DFT results

DFT-r2SCAN gives TlBiTi2O6 [I4mm] a mean atomic volume of 14.0 A^3/atom.
DFT-r2SCAN predicts that Ga3Ge3RbTe2 [No. 38] has a mean atomic volume of 28.1 A^3/atom.
r2SCAN+rVV10 gives HgTe2Zn [No. 115] a mean atomic volume of 31.2 A^3/atom.
DFT-r2SCAN predicts that L12 Ga3Sc [No. 221] has a mean atomic volume of 16.9 A^3/atom. Measurements on it find a volume of 17.17 Å³/atom (diffraction).
r2SCAN+rVV10 gives KCdP [P4/nmm] a mean atomic volume of 25.3 A^3/atom.
r2SCAN+rVV10 predicts that La6InGa [Pm] has a mean atomic volume of 32.1 A^3/atom.
DFT-r2SCAN predicts that alpha-tungsten trioxide [No. 129] has a mean atomic volume of 13.9 A^3/atom. As measured, WO3 (P4/nmm) has a volume of 13.83 Å³/atom (diffraction).
DFT-HSE06 gives lithium antimonate (LiSbO3) [No. 161] a mean atomic volume of 10.2 A^3/atom. In the lab, LiSbO3 (Pnna) shows a volume of 10.78 Å³/atom (diffraction).
DFT-r2SCAN predicts that LaGaSiO [P4/nmm] has a mean atomic volume of 19.4 A^3/atom.
r2SCAN+rVV10 predicts that I3LiY [No. 182] has a mean atomic volume of 33.4 A^3/atom.
DFT-r2SCAN gives LaInSn2 [P4/mmm] a mean atomic volume of 27.4 A^3/atom.
r2SCAN+rVV10 gives LiMnP [No. 129] a mean atomic volume of 16.1 A^3/atom.
DFT-r2SCAN predicts that hafnium titanate (HfTiO4) [No. 14] has a mean atomic volume of 11.2 A^3/atom.
DFT-r2SCAN predicts that CuSn2Sr [No. 63] has a mean atomic volume of 25.5 A^3/atom. In the lab, CuSn2Sr (Cmcm) shows a volume of 25.24 Å³/atom (diffraction).
DFT-r2SCAN predicts that Al5Au5Ba2 [No. 38] has a mean atomic volume of 21.4 A^3/atom.
r2SCAN+rVV10 gives GePtSe [No. 29] a mean atomic volume of 18.4 A^3/atom. Experiment gives GePtSe (Pca21) a volume of 18.24 Å³/atom (diffraction).
DFT-r2SCAN predicts that Cd2HgPt [No. 139] has a mean atomic volume of 18.8 A^3/atom.
DFT-HSE06 gives AlLiO4Si [No. 82] a mean atomic volume of 11.6 A^3/atom. As measured, AlLiO4Si (Pna21) has a volume of 11.54 Å³/atom (diffraction).
r2SCAN+rVV10 gives Cl6TaTl [No. 15] a mean atomic volume of 25.8 A^3/atom.
vdW-DF-cx gives monoclinic sodium antimony disulfide [No. 15] a mean atomic volume of 23.5 A^3/atom. Measurements on NaSbS2 (P-1) find a volume of 23.95 Å³/atom (diffraction).
r2SCAN+rVV10 predicts that BaIrAs [P213] has a mean atomic volume of 24.7 A^3/atom.
DFT-r2SCAN predicts that GaAl(BO3)2 [R-3] has a mean atomic volume of 8.2 A^3/atom.
DFT-r2SCAN gives MgS4Tl2Zr [No. 15] a mean atomic volume of 23.4 A^3/atom.
DFT (LDA) gives TiNb2MoN4 [P-6m2] a mean atomic volume of 10.0 A^3/atom.
r2SCAN+rVV10 gives Ba2GeS4 [No. 62] a mean atomic volume of 26.9 A^3/atom. When it is measured, the volume is 26.92 Å³/atom (diffraction).
DFT-r2SCAN predicts that CaPb2O3 [Immm] has a mean atomic volume of 16.4 A^3/atom.
DFT-PBE predicts that CsNbOS2 [P4mm] has a mean atomic volume of 26.4 A^3/atom.
HSE06+D3 gives BiInSe3 [R3m] a mean atomic volume of 28.1 A^3/atom.
DFT-r2SCAN gives NbP5O15 [C2] a mean atomic volume of 13.9 A^3/atom.
r2SCAN+rVV10 gives Cl3K2Tl [No. 123] a mean atomic volume of 26.5 A^3/atom.
DFT-r2SCAN gives CaMgP4Si2 [No. 82] a mean atomic volume of 21.2 A^3/atom.
DFT-r2SCAN predicts that delafossite AgFeO2 [R-3m] has a mean atomic volume of 12.4 A^3/atom. Experimentally, AgFeO2 (R-3m) has a volume of 12.39 Å³/atom (diffraction).